Ba3La2(CO3)5F2 (C2/m): calculated and measured properties

Volume: calculated: r²SCAN 13.44 Å³/atom | expt.: 13.46 Å³/atom (diffraction)